{"formula": "La12SnGe4S28", "sg": "P1", "xc": "r2SCAN shifted to the HSE06 gap", "refractive index in the long-wavelength limit": 2.52, "electronic dielectric constant": 6.35, "RI at 589 nm": 2.69, "static electronic birefringence": 0.012, "589 nm birefringence": 0.014, "threshold energy for direct absorption of 1 per micrometer [eV]": 2.53}
{"formula": "bismuth silicon oxide", "sg": "I23", "xc": "r2SCAN shifted to the HSE06 gap", "refractive index in the long-wavelength limit": 2.25, "electronic dielectric constant": 5.08, "RI at 589 nm": 2.34, "Abbe's number": 21, "threshold energy for direct absorption of 1 per micrometer [eV]": 4.11, "theoretical blueshift of the absorption onset from the bandgap [eV]": 0.19, "experiment": "refractive index = 2.54, electronic permittivity = 5.7 (long-wavelength limit of the refractive index squared)"}
{"formula": "C18H20N2O6S2", "sg": "C2", "xc": "r2SCAN+rVV10 shifted to the HSE06 gap", "refractive index in the long-wavelength limit": 1.71, "electronic dielectric constant": 2.93, "RI at 589 nm": 1.74, "static electronic birefringence": 0.154, "589 nm birefringence": 0.171, "Abbe's number": 38}
{"formula": "BiYO4", "sg": "C2/c", "xc": "r2SCAN shifted to the HSE06 gap", "refractive index in the long-wavelength limit": 2.22, "electronic dielectric constant": 4.94, "RI at 589 nm": 2.38, "static electronic birefringence": 0.111, "589 nm birefringence": 0.118, "threshold energy for direct absorption of 1 per micrometer [eV]": 2.40}
{"formula": "PbFrF5", "sg": "Imma", "xc": "r2SCAN shifted to the HSE06 gap", "refractive index in the long-wavelength limit": 1.52, "electronic dielectric constant": 2.30, "RI at 589 nm": 1.54, "static electronic birefringence": 0.044, "589 nm birefringence": 0.049, "Abbe's number": 39}
{"formula": "RhAgK2Cl6", "sg": "P-3m1", "xc": "r2SCAN+rVV10 shifted to the HSE06 gap", "refractive index in the long-wavelength limit": 1.84, "electronic dielectric constant": 3.39, "RI at 589 nm": 1.90, "static electronic birefringence": 0.030, "589 nm birefringence": 0.032, "Abbe's number": 19}
{"formula": "LiMnH2P2O8", "sg": "P2_12_12", "xc": "r2SCAN+U shifted to the HSE06 gap", "refractive index in the long-wavelength limit": 1.73, "electronic dielectric constant": 2.99, "RI at 589 nm": 1.78, "static electronic birefringence": 0.146, "589 nm birefringence": 0.154, "Abbe's number": 14}
{"formula": "C8H20Cu3N2O14P4", "sg": "P-1", "xc": "r2SCAN+rVV10 shifted to the HSE06 gap", "refractive index in the long-wavelength limit": 1.64, "electronic dielectric constant": 2.69, "RI at 589 nm": 1.66, "static electronic birefringence": 0.067, "589 nm birefringence": 0.079, "Abbe's number": 41}
{"formula": "PuPbO5", "sg": "C2/c", "xc": "r2SCAN shifted to the HSE06 gap", "refractive index in the long-wavelength limit": 2.45, "electronic dielectric constant": 5.98, "RI at 589 nm": 2.84, "static electronic birefringence": 0.274, "589 nm birefringence": 0.183, "threshold energy for direct absorption of 1 per micrometer [eV]": 1.90}
{"formula": "C8H6Cl2LiN2O5", "sg": "P-1", "xc": "r2SCAN+rVV10 shifted to the HSE06 gap", "refractive index in the long-wavelength limit": 2.06, "electronic dielectric constant": 4.25, "RI at 589 nm": 2.07, "static electronic birefringence": 0.143, "589 nm birefringence": 1.458, "threshold energy for direct absorption of 1 per micrometer [eV]": 1.26}
{"formula": "C7H8N2O4", "sg": "P-1", "xc": "r2SCAN+rVV10 shifted to the HSE06 gap", "refractive index in the long-wavelength limit": 1.68, "electronic dielectric constant": 2.83, "RI at 589 nm": 1.72, "static electronic birefringence": 0.266, "589 nm birefringence": 0.296, "Abbe's number": 27}
{"formula": "Cs2Ge4O7", "sg": "P-3m1", "xc": "r2SCAN shifted to the HSE06 gap", "refractive index in the long-wavelength limit": 1.80, "electronic dielectric constant": 3.24, "RI at 589 nm": 1.84, "static electronic birefringence": 0.044, "589 nm birefringence": 0.053, "Abbe's number": 27}
{"formula": "rubidium hexafluoronickelate(IV)", "sg": "Fm-3m", "xc": "r2SCAN+U shifted to the HSE06 gap", "refractive index in the long-wavelength limit": 1.58, "electronic dielectric constant": 2.49, "RI at 589 nm": 1.61, "Abbe's number": 26, "threshold energy for direct absorption of 1 per micrometer [eV]": 4.86, "theoretical blueshift of the absorption onset from the bandgap [eV]": 0.19}
{"formula": "BiAl(BO3)2", "sg": "C2", "xc": "r2SCAN shifted to the HSE06 gap with spin–orbit coupling", "refractive index in the long-wavelength limit": 1.73, "electronic dielectric constant": 3.01, "RI at 589 nm": 1.76, "static electronic birefringence": 0.118, "589 nm birefringence": 0.128, "Abbe's number": 36}
{"formula": "SmNaCs2F6", "sg": "Fm-3m", "xc": "r2SCAN shifted to the HSE06 gap", "remark": "4f levels left out", "refractive index in the long-wavelength limit": 1.50, "electronic dielectric constant": 2.26, "RI at 589 nm": 1.51, "Abbe's number": 85, "threshold energy for direct absorption of 1 per micrometer [eV]": 9.11, "theoretical blueshift of the absorption onset from the bandgap [eV]": 0.01}
{"formula": "PuNpTl2S4", "sg": "P2/m", "xc": "r2SCAN+rVV10 shifted to the HSE06 gap", "refractive index in the long-wavelength limit": 2.68, "electronic dielectric constant": 7.17, "RI at 589 nm": 3.35, "static electronic birefringence": 0.243, "589 nm birefringence": 1.037, "threshold energy for direct absorption of 1 per micrometer [eV]": 2.05}